## TiMo₂Se₆ (No. 156)
GFN1-xTB (tight binding) results
remark: doubtful: it relaxed to a cell whose proportions differ from the given one's by over 8%
average volume per atom: 19.9 Å3/atom

## Ga₃AlSb₄ (No. 8)
LAK results
average volume per atom: 30.7 Å3/atom

## Cr3Si-type triniobium aluminide, -0.5% [001] uniaxial strain
HISS results
average volume per atom: 17.3 Å3/atom

## La₂Ni₄InSi₃ (No. 115), -3% [100] uniaxial strain
r²SCAN results
average volume per atom: 16.9 Å3/atom

## Fe₃Pd (No. 59)
HSEsol results
average volume per atom: 13.1 Å3/atom
observed: Fe3Pd (Pm-3m): volume 13.91 Å³/atom (diffraction)

## RuCo7 (P-6m2)
SevenNet-l3i5 (machine-learned potential) results
average volume per atom: 11.2 Å3/atom

## Mo4Ag (I4/m)
PET-OMat-S (machine-learned potential) results
average volume per atom: 16.2 Å3/atom

## Nb₂MoVS₈ (No. 25)
rVV10 results
average volume per atom: 19.3 Å3/atom

## La₄RuAg₂ (No. 12), under 6 GPa
r2SCAN+SOC results
average volume per atom: 24.5 Å3/atom

## CaAg₆Pb₂ (No. 123)
r²SCAN results
average volume per atom: 22.2 Å3/atom

## La₂Ir₃GaSi₄ (No. 115), under 1.5 GPa
GGA-PBEsol results
average volume per atom: 17.5 Å3/atom

## In₂TaPO₈ (No. 65), under 6 GPa
PET-OMat-S (machine-learned potential) results
average volume per atom: 11.1 Å3/atom